Task: estimate the HSE06@PBE result for monoclinic AgAlMo2O8 (space group No. 3) ((001) in-plane biaxial strain of -4.5%, no out-of-plane cell relaxation).
Answer: computed energy gap 2.3 eV

Q: What does HSE06 give for cubic ordered Sn0.75Si0.25C (space group No. 215) (P-43m site ordering)?
A: The computed energy gap is 2.5 eV.

Task: estimate the CHGNet 0.3.0 (machine-learned potential) result for CoNi2Al3 (space group P4/mmm) (+2% biaxial strain in the (001) plane, other dimensions held).
Answer: strain energy 10.22 meV per atom and mean in-plane stress (negative in compression) 6.535 GPa

Task: estimate the PBEsol result for orthorhombic ordered Si2.5Ge0.5C2 (space group No. 44) ((001)-plane biaxial strain: -2.25%).
Answer: density of states N(E) averaged over approximately EF ± 0.2 eV 0.105 states/eV per atom, strain energy 13.85 meV per atom and mean in-plane stress (negative in compression) -7.957 GPa

Q: What does PBE+U give for trigonal NaFeGaF6 (space group No. 150)?
A: The magnetic moment is 0.4 μB/atom.

Q: What does r2SCAN give for trigonal TiSi2C3 (space group No. 156) (remark: doubtful: it includes the strain energy of another functional's geometry)?
A: The heat of formation is -0.3 eV atom⁻¹.

Task: estimate the rev-vdW-DF2 result for Sn4C3Ge (space group P3m1) (at 2 GPa).
Answer: dilatation ΔV/V -2.155 %

Q: What does PET-MAD-S 1.6 (machine-learned potential) give for trigonal NbSiC2 (space group No. 156)?
A: The volume per atom is 12 Å³/atom.

Task: estimate the PBE result for Zn6AlSn (space group R-3m).
Answer: crystallographic density Dx 6.172 g/cm³, mean nearest-neighbor separation 2.666 Å, unit-cell edge length a 4.320 Å, cell parameter along the c axis 26.86 Å and mean distance between the tin site and the 8 closest atoms 2.946 Å

Task: estimate the PBEsol result for monoclinic lead diselenite (PbSe2O5) (space group No. 14) (-1.5% [010] uniaxial strain, lateral dimensions fixed).
Answer: hole conductivity effective mass (directional harmonic mean) 1.443 mₑ, strain energy 1.148 meV per atom and uniaxial stress (+ tensile, − compressive) -1.232 GPa

Task: estimate the r2SCAN result for rhombohedral YLu2ScO6 (space group No. 146) ((11-20)-plane biaxial strain: +0.5%).
Answer: volume per atom 14 Å³/atom

Task: estimate the LDA result for monoclinic antimony tribromide (SbBr3) (space group No. 12) (-2.4% [100] uniaxial strain, lateral dimensions fixed).
Answer: computed smallest valence-to-conduction band gap at the same k-point 2.043 eV

Measurements on unstrained NiPt (disordered, Fm-3m) find a saturation moment per atom of 0.25 μB (disordered, vibrating sample magnetometer).
Task: estimate the PBE result for monoclinic NiPt (space group No. 3) (+1.6% [001] uniaxial strain, lateral dimensions fixed).
Answer: magnetic moment 0.5 μB/atom

Task: estimate the PBEsol result for monoclinic PtAu (space group No. 6).
Answer: volume per atom 16 Å³/atom

Task: estimate the PBEsol result for trigonal Ti2PbCN2 (space group No. 156) (with the lattice vectors of Ti2SnCN2).
Answer: mean nearest-neighbor separation 2.113 Å and mean distance between the lead site and the 6 closest atoms 2.476 Å

Experiment gives HgSe (F-43m) a highest zone-centre phonon of 133 cm⁻¹ (90 K, Raman scattering).
Q: What does vdW-DF-cx give for zinc blende mercury selenide (remark: without LO-TO splitting)?
A: The highest phonon wavenumber at q = 0 (without LO–TO splitting) is 124 1/cm.

In experiments on Cd0.5Zn0.5S0.5Se0.5 (wurtzite, P63mc), the band gap is 2.43 eV (film, 300 K, optical transmission).
Q: What does HSE06 give for rhombohedral CdZnSSe (space group No. 160)?
A: The computed smallest valence-to-conduction band gap at the same k-point is 1.699 eV.

Q: What does PET-OMat-S (machine-learned potential) give for MnCrC2O6 (space group R-3)?
A: The softest optical mode frequency at q = 0 (negative if unstable) is -210.5 1/cm.

Q: What does PBEsol give for trigonal CdBe3S3Se (space group No. 156)?
A: The B0 is 78 GPa.

Task: estimate the WC result for cubic TaRu3 (space group No. 221).
Answer: density of states N(E) averaged over approximately EF ± 0.2 eV 1.151 states/eV per atom and mean Fermi velocity ⟨vF⟩ 4.686 10⁵ m/s

Q: What does PBE give for tetragonal Rb2PbSnI6 (space group No. 123) (with the lattice vectors of Cs2PbSnI6) (remark: without LO-TO splitting)?
A: The highest phonon wavenumber at q = 0 (without LO–TO splitting) is 108 1/cm.

Task: estimate the PBE result for C14 W2Ni3Si.
Answer: density of states N(E) averaged over approximately EF ± 0.4 eV 0.939 states/eV per atom

Task: estimate the vdW-DF-C09 result for AuI (space group P42/ncm).
Answer: softest optical mode frequency at q = 0 (negative if unstable) 18.48 1/cm

Task: estimate the PBE+D3(BJ) result for trigonal Zn2Ga2S5 (space group No. 164).
Answer: unit-cell edge length a 3.543 Å, cell parameter along the c axis 14.39 Å, crystallographic density Dx 4.569 g/cm³ and mean nearest-neighbor separation 2.435 Å